At the mBJ level, CuAu-ordered Ga₂PAs (+1% isotropic strain within the (100) plane) shows a computed minimum direct band gap of 1.681 eV. When GaP0.5As0.5 (alloy, F-43m) is measured, the smallest direct gap is 2.04 eV (polycrystal, 1e+17 carriers per cm³, 300 K, electroreflectance).

At the DFT-PBE level, SnSi₃O₈ (Immm) shows a computed minimum direct band gap of 3.580 eV.

At the DFT-PBEsol level, Al₃PAsSb (Imm2) shows a computed minimum direct band gap of 1.176 eV.

At the HSE06@PBE level, Si₂CN₄ (Aea2) shows a computed minimum direct band gap of 5.803 eV.

At the DFT-HSE06 level, SnSi₃ (P3m1) shows a computed minimum direct band gap of 0.652 eV.

At the WC level, Hf₂Si₃C₅ (P3m1) shows a computed minimum direct band gap of 1.285 eV.

According to mBJ, ScCu2InO4 (P2/m) (+1% biaxial strain in the (001) plane, other dimensions held) has a computed minimum direct band gap of 1.486 eV.

At the DFT-PBEsol level, GeO2 (Pnma) shows a computed minimum direct band gap of 2.808 eV. As measured, GeO2 (rutile, P42/mnm) has a band gap of 4.68 eV.

At the PBE0 level, In4SbAs3 (P-43m) shows a computed minimum direct band gap of 0.796 eV.

According to LAK, Ga₃Al₂N₅ (I-4m2) has a computed minimum direct band gap of 3.162 eV. In experiments on Al0.4Ga0.6N (alloy, wurtzite, P63mc), the band gap is 4.22 eV (film, 295 K, optical transmission).

At the LDA+U level, CuInCl4 (Cmmm) (at 6 GPa) shows a computed minimum direct band gap of 1.179 eV.

At the GW (G₀W₀@PBE) level, cubic SbK₃ shows a computed minimum direct band gap of 1.406 eV. Experiment gives SbK3 (Fm-3m) a band gap of 1.4 eV (cubic, p-type photocathode).